Formula  Space group  System  Theory  Remark  Result  observed
Al3InN2As2  Cm, no. 8  -  PBEsol  -  mean atomic volume 17 Å³/atom  -
Sc4PAsSb2  P2/m  -  PET-OMAD-S (machine-learned potential)  without LO-TO splitting  maximum zone-center phonon frequency (no LO-TO splitting) 298 cm^-1  -
Al2Ho  Fd-3m, no. 227  -  r2SCAN  not the ground state  DOS near E_F (about ±0.2 eV) 0.803 states/eV per atom; spin polarization near the Fermi level -58.01 %; maximum local spin moment 3.982 Bohr magnetons  ordered moment = 8.6 μB (for Ho, polarized neutron diffraction)
Cu3P2  P42/nmc, no. 137  -  MACE-MPA-0 (machine-learned potential)  -  G_Hill 33.57 GPa; polycrystalline Young's modulus (Hill) 89.14 GPa; stiffness matrix element C11 136.0 GPa; stiffness matrix element C12 58.18 GPa; stiffness matrix element C13 67.62 GPa; stiffness matrix element C33 117.0 GPa  -
SOBr2  P21/m, no. 11  -  PBEsol+D3(BJ)  -  calculated minimum vertical band gap 2.407 eV  -
HfSi2O6  C222, no. 21  under an applied pressure of 5 GPa  mBJ  doubtful  CBM effective mass 5.11 m₀  -
PbHfSi2O8  P3, no. 143  -  rSCAN  -  CBM effective mass 1.27 m₀  -
Al3Rh2  P-3m1, no. 164  -  HSE12s  -  DOS near E_F (about ±0.2 eV) 0.472 states/eV per atom  -
Sr2GeO2Te2  C2/m, no. 12  -  MACE-MPA-0 (machine-learned potential)  -  formation energy -1.7 eV per atom  -
MoCo  Pm-3m  on the lattice of TiCo  r2SCAN  -  mean nearest-neighbour (NN) spacing 2.588 Å; mean Mo-site bond distance (CN = 8) 2.588 Å  -
Ag2Mn3Ir  Pm, no. 6  -  LDA  -  total magnetic moment per atom 0.5 Bohr magnetons per atom  -
Sn3Sr4O10  I4/mmm, no. 139  +2.4% biaxial (100) strain at constant perpendicular cell length  r2SCAN50  -  calculated band-gap energy 6.4 eV  -
InAlCo4Zr4  C2/m, no. 12  -  MACE-MPA-0 (machine-learned potential)  -  formation energy -0.4 eV per atom  -
AuSr2Sb  Fm-3m, no. 225  -  r2SCAN  -  Hill-averaged Poisson ratio 0.253; polycrystalline longitudinal sound velocity 3.313 km s⁻¹; transverse acoustic velocity v_T in polycrystalline form 1.905 km s⁻¹; Debye temperature from elastic constants 201.1 K  -
SnNi  C2/m, no. 12  -  HSE06  -  mean atomic volume 16 Å³/atom  SnNi (P63/mmc): volume = 18.18 Å³/atom (diffraction)
Be2Zn5S7  R3m  -  r2SCAN+rVV10  -  CBM effective mass 0.27 m₀  -
C20H24N4O10  P-1, no. 2  -  PBEsol+D3(BJ)  doubtful  CBM effective mass 5.17 m₀  -
Sc6BC  P2/m, no. 10  -0.8% (001) biaxial strain  PBEsol  -  DOS near E_F (about ±0.2 eV) 1.146 states/eV per atom; strain-induced change in total energy 1.525 meV atom⁻¹; average in-plane stress (tensile positive) -1.338 GPa  -
CaSr3O4  Pm-3m, no. 221  -  HSE06+BSE  -  real part of the complex refractive index at 589 nm with excitonic effects 1.980  -
AlLiNb4C2  P-6m2, no. 187  -  PET-OMat-S (machine-learned potential)  without LO-TO splitting  maximum zone-center phonon frequency (no LO-TO splitting) 637 cm^-1  -
Zn4LiAs3  R-3m, no. 166  -  PET-OMAD-S (machine-learned potential)  -  mean atomic volume 18 Å³/atom  -
C6H22Br4N2Sn  P-1, no. 2  -  HSE06+D3(BJ)  -  CBM effective mass 0.87 m₀  -
Cr2NiScO6  R3, no. 146  -3.6% uniaxial strain parallel to [11-20]  MACE-MPA-0 (machine-learned potential)  -  mean atomic volume 10 Å³/atom  -
LaCuO3  Pm-3m  -  HSE12s  -  DOS near E_F (about ±0.2 eV) 0.173 states/eV per atom  -
Nb3TeCl7  P3m1  -  TASK  -  hole eff. mass (directional harmonic avg.) 3.961 m₀  -
VCsI6  F-43m, no. 216  -  optPBE-vdW  -  formation energy -0.9 eV per atom  -
TlScTe2O8  P-3m1, no. 164  -  MS0  doubtful: it includes the strain energy of another functional's geometry  formation energy -1.5 eV per atom  -
Pd4Ru3Fe8Mn  P4mm, no. 99  -  PBEsol  doubtful  total magnetic moment per atom 0.9 Bohr magnetons per atom  -
CuPt5  P4/mmm, no. 123  -  PBEsol  -  K_0 266 GPa  -
C5H5BrNO4Re  P-1, no. 2  -  CAM-B3LYP  -  calculated minimum vertical band gap 7.303 eV  -
Sn2Au2Ag2SrBaSe8  P2, no. 3  +2% (001) biaxial strain  HSE06  -  cell length a 7.155 Å; b-axis length 8.419 Å; c-axis lattice parameter 7.776 Å; ρ_calc 6.057 g/cm3; mean nearest-neighbour (NN) spacing 2.611 Å; shortest Se–neighbor distance in the first coordination shell 2.456 Å  -
Y2Pt2O5  P42/m  -  PET-OMat-S (machine-learned potential)  -  mean atomic volume 13 Å³/atom  -